Computed values

Task: estimate the PBE+U result for rock-salt CoO.
Answer: m<sub>spin</sub>(Co) 2.55 μ_B
When it is measured, the ordered moment is 3.8 μB (rock salt, for Co).

Q: What does MS2 give for YCo<sub>3</sub>B<sub>2</sub> (space group P6/mmm)?
A: The m<sub>spin</sub>(Co) is 0.60 μ_B.

Q: What does LAK give for Co<sub>2</sub>TiGa (space group Fm-3m)?
A: The m<sub>spin</sub>(Co) is 1.52 μ_B.

Q: What does BEEF-vdW give for Co<sub>2</sub>FeGa (space group Fm-3m)?
A: The m<sub>spin</sub>(Co) is 1.25 μ_B and the m<sub>spin</sub>(Fe) is 2.83 μ_B.

Q: What does revPBE+D3 give for CoGa<sub>3</sub> (space group P4<sub>2</sub>/mnm)?
A: The m<sub>spin</sub>(Co) is 0.00 μ_B.

Task: estimate the vdW-DF-cx result for Co<sub>2</sub>FeSi (space group Fm-3m).
Answer: m<sub>spin</sub>(Co) 1.33 μ_B and m<sub>spin</sub>(Fe) 2.73 μ_B
When it is measured, the ordered moment is 1.2 μB (L2_1 full Heusler, for Co, 300 K, XMCD at L2) and the ordered moment is 2.6 μB (L2_1 full Heusler, for Fe, 300 K, XMCD at L2).

Q: What does revPBE+D3 give for Heusler Co2MnSi (space group Fm-3m)?
A: The m<sub>spin</sub>(Co) is 1.08 μ_B and the m<sub>spin</sub>(Mn) is 2.86 μ_B.
In the lab, Co2MnSi (Fm-3m) shows an ordered moment of 0.75 μB (Heusler, for Co) and an ordered moment of 3.57 μB (Heusler, for Mn).

Task: estimate the BLYP result for Co2VGa (space group Fm-3m).
Answer: m<sub>spin</sub>(Co) 0.94 μ_B and m<sub>spin</sub>(V) 0.19 μ_B

Task: estimate the r²SCAN0 result for Heusler Co2TiAl (space group Fm-3m).
Answer: m<sub>spin</sub>(Co) 1.71 μ_B
When it is measured, the ordered moment is 0.35 μB (for Co).

Task: estimate the r²SCAN0 result for LuCo<sub>3</sub>B<sub>2</sub> (space group P6/mmm).
Answer: m<sub>spin</sub>(Co) 1.66 μ_B

Q: What does optB88-vdW give for CoGa2O4 (space group Imma)?
A: The m<sub>spin</sub>(Co) is 2.45 μ_B.

Task: estimate the PBE result for LuCoC<sub>2</sub> (space group Amm2).
Answer: m<sub>spin</sub>(Co) 0.00 μ_B

Q: What does vdW-DF2 give for C15 TaCo<sub>2</sub>?
A: The m<sub>spin</sub>(Co) is 0.30 μ_B.

Q: What does revPBE+D3 give for Heusler Co<sub>2</sub>MnGe?
A: The m<sub>spin</sub>(Co) is 1.04 μ_B and the m<sub>spin</sub>(Mn) is 2.94 μ_B.
In experiments on it, the ordered moment is 0.75 μB (for Co, spin moment, neutron scattering) and the ordered moment is 3.61 μB (for Mn, spin moment, neutron scattering).

Task: estimate the revPBE result for ilmenite-type CoTiO<sub>3</sub>.
Answer: m<sub>spin</sub>(Co) 2.45 μ_B
Experiment gives it an ordered moment of 3.08 μB (ilmenite, for Co, 1.5 K, neutron powder diffraction).

Q: What does rev-vdW-DF2 give for Heusler Co<sub>2</sub>TiSi?
A: The m<sub>spin</sub>(Co) is 1.00 μ_B and the m<sub>spin</sub>(Ti) is 0.01 μ_B.